Simulation summary

- AlRuTi2 (No. 71): MACE-MPA-0 (machine-learned potential) formation energy -0.53 eV/atom
- CdHgS2 (Pmc21), on the lattice of MgHgS2: HSE06 calculated smallest direct gap 1.400 eV
- RhAuTe2 (No. 166): MACE-MPA-0 (machine-learned potential) elastic constant C44 9.40 GPa, Poisson's ratio (Hill average) 0.383, longitudinal speed of sound in a polycrystal 3.368 km/s, transverse speed of sound in a polycrystal 1.469 km/s, elastic Debye temperature 163.8 K
- AlB2PAs2 (No. 44), pressure: 10 GPa: r²SCAN50 calculated band gap 3.25 eV
- Cr3Si-type NiV3: LDA volume 11.9 Å³/atom
- SrNb2O6 (C2/m): r²SCAN formation energy -3.11 eV/atom
- W3Al2Ta (No. 123): r²SCAN formation energy 0.08 eV/atom
- MgZn2In2O6 (R3m), -2% biaxial strain in the (11-20) plane: AM05 calculated band gap 1.17 eV
- LaCa2Ba (No. 123): PBEsol bulk modulus 17 GPa
- Ag4TiSc (No. 123): r²SCAN lattice constant a 3.464 Å, lattice constant c 8.864 Å, density 8.184 g/cm³, mean distance to the nearest neighbour 2.854 Å, mean distance from Ti to its 10 nearest neighbours 2.856 Å
- W2SO5 (No. 99), +1% (110) biaxial strain: PBEsol (remark: doubtful: it relaxed to a cell whose proportions differ from the given one's by over 8%; without LO-TO splitting) highest zone-center phonon 1028 cm-1
- Cd5SSe3Te (No. 107): PET-OMAD-S (machine-learned potential) shear modulus (Hill average) 22.90 GPa, Young's modulus (Hill average) 60.98 GPa, elastic constant C11 98.45 GPa, elastic constant C12 54.24 GPa, elastic constant C13 46.67 GPa, elastic constant C33 66.61 GPa
- GaCu2AgS4 (No. 121): LDA density of states within about 0.2 eV of the Fermi level 0.670 states/eV per atom
- Ti2AgAl3 (Cmmm), +1.5% biaxial strain in the (010) plane: r²SCAN longest distance from Ag to its first shell of neighbours 2.886 Å, strain normal to the (010) plane -1.160 %
- Y3Lu3WO12 (R3): BEEF-vdW energy of mixing from Y6WO12 and Lu6WO12 in the R-3 structure 0.988 meV/atom
- NbO-type WN, +1% (001) biaxial strain: LDA volume 11.5 Å³/atom [measured: unstrained WN (P-6m2): volume 10.23 Å³/atom (diffraction)]
- SnZr2 (No. 139): HSE06 formation energy -0.50 eV/atom
- CdCN2 (R-3m), +4.5% shear strain between [0001] and [11-20]: N12 (remark: without LO-TO splitting) highest zone-center phonon 2131 cm-1
- Zn4CoMn (No. 123), uniaxial strain ∥ [100]: -1%: vdW-DF2 magnetic moment 0.40 μB/atom
- Pd8VTi (No. 83): MACE-MPA-0 (machine-learned potential) shear modulus (Hill average) 57.14 GPa, Young's modulus (Hill average) 153.7 GPa, highest zone-centre vibration of the computed cell 195.5 cm⁻¹, energy of mixing from TiPd4 and VPd4 in the I4/m structure -0.834 meV/atom, Poisson's ratio (Hill average) 0.345, longitudinal speed of sound in a polycrystal 4.808 km/s
- ZnPtRhHf (No. 119): SOGGA11 calculated band gap 0.00 eV
- NbCo5 (Cmmm): r²SCAN+rVV10 volume 11.6 Å³/atom
- In2Al2PAsSb2 (No. 8), uniaxial strain ∥ [100]: -1.5%: MACE-MPA-0 (machine-learned potential) (remark: without LO-TO splitting) highest zone-center phonon 341 cm-1
- PdPtFeV (No. 119): PBEsol (remark: doubtful) lowest optical phonon at the zone centre (negative if imaginary) 134.5 cm⁻¹
- MgSeO4 (I-4): HSE06 formation energy -1.44 eV/atom [measured: MgSeO4 (phase not stated): formation enthalpy -968.51 kJ/mol (298 K)]
- PtPdFr2O4 (No. 38): BEEF-vdW (remark: doubtful: it includes the strain energy of another functional's geometry) energy of mixing from FrPtO2 and FrPdO2 in the Cmcm structure -3.917 meV/atom
- Ca2Ge3O8 (No. 12): r²SCAN (remark: doubtful) hole mass (harmonic mean over directions) 2.478 m_e
- InAg (No. 194): SCAN+rVV10 volume 22.2 Å³/atom
- PdPtF6 (R-3), -0.5% uniaxial strain along [0001]: r²SCAN+SOC density of states within about 0.2 eV of the Fermi level 1.099 states/eV per atom
- AlW8B3 (No. 89): r²SCAN formation energy -0.11 eV/atom
- CdKSbCl6 (No. 149), -1% (0001) biaxial strain: r²SCAN volume 30.8 Å³/atom
- Si4GeSn3 (No. 3): PBEsol bulk modulus 65 GPa